Simulation summary

1. NaAuI4O12 (P1): DFT-HSE06 theoretical band gap 3.6 eV [measured: band gap = 2.6 eV]
2. CoScGeH2 (Cm), no spin: r2SCAN+rVV10 theoretical band gap 0.0 eV
3. AuSBr7 (Cm): DFT-HSE06 theoretical band gap 1.6 eV
4. AlPO4 (I23): DFT-r2SCAN theoretical band gap 6.5 eV [measured: AlPO4 (phase not stated): optical gap = 8.1 eV]
5. SnCu2Tl2S4 (Ibam): DFT-HSE06 theoretical band gap 1.0 eV [measured: band gap = 1.4 eV (powder)]
6. ZnLa3NaO6 (R-3c): r2SCANh theoretical band gap 4.9 eV
7. SnKAs (P63mc): DFT-HSE06 theoretical band gap 0.8 eV [measured: optical gap = 0.65 eV (from a Tauc plot for an indirect gap, at an unstated temperature, by diffuse reflectance)]
8. Na3BiSnO5 (C2/m): DFT-HSE06 theoretical band gap 3.6 eV